Computed values

| Compound | Symmetry | System | Functional | Remark | Result | measured |
|---|---|---|---|---|---|---|
| WPt3Ni | - | (010) film, about 14 Å thick (on the ordered crystal's own axes), with Ir for the outermost Pt | HSE06 hybrid DFT | - | density of states within about 0.2 eV of the Fermi level 0.548 states/eV per atom | - |
| Hf2SSe3 | - | substitutional arsenic impurity at the sulfur site in a sheet, x_As = 12.5% | DFT-LDA | doubtful | work function 6.04 eV | - |
| strontium tungstate | P2/c, monoclinic | - | PET-OMat-S+D3(BJ) (machine-learned potential) | - | shear modulus (Hill average) 41.63 GPa; Young's modulus (Hill average) 106.7 GPa; Poisson's ratio (Hill average) 0.281; longitudinal speed of sound in a polycrystal 4.597 km/s; transverse speed of sound in a polycrystal 2.536 km/s; elastic Debye temperature 346.3 K | - |
| Li8N2Te | I41md, tetragonal | - | HSE06 hybrid DFT | - | calculated widest gap near the Fermi level 3.411 eV; calculated gap between filled and empty levels 3.411 eV | - |
| CaZn2GaAl(100) surface | I-4m2, tetragonal | 10.1 Å thick | DFT (PBEsol) | - | calculated band gap 0.00 eV | - |
| CaY3Zr2N6(100) surface | C2/m, monoclinic | 21.3 Å thick | PET-OMAD-S (machine-learned potential) | - | surface energy 1.27 J/m² | - |
| Y2CoNiO6 | R-3 | neutral Co vacancy, 40-atom cell, from the pure elements | r2SCAN meta-GGA | - | formation energy 3.49 eV | - |
| CeNi2Si2 | I4/mmm | - | DFT (PBEsol) | - | lattice constant a 3.988 Å; lattice constant c 9.433 Å; density 6.943 g/cm³; mean distance to the nearest neighbour 2.455 Å; shortest distance between two atoms 2.302 Å | a = 4.026, c = 9.556 Å (diffraction) |
| Fe2CoNi9 | P4/mmm | Mn substituting for Co, 1 in 4 | DFT (PBEsol) | - | density of states within about 0.4 eV of the Fermi level 1.007 states/eV per atom; spin polarisation near the Fermi level -62.08 %; net spin moment of the cell 54.12 μB; largest spin moment on one atom 3.195 μB | - |
| Pd2Te(001) surface | I4/mmm, tetragonal | 16.5 Å thick | DFT (PBEsol) | - | density of states within about 0.2 eV of the Fermi level 0.544 states/eV per atom | - |
| InGa6As6Sb | Cm | Si substituting for Ga (site 5 of 6), 1 in 18 | DFT-LDA | doubtful: it includes the strain energy of another functional's geometry | substitution energy 1.25 eV | - |
| HfZr2NbN4 | R3m | - | r2SCAN meta-GGA | - | volume 11.6 Å³ per atom | - |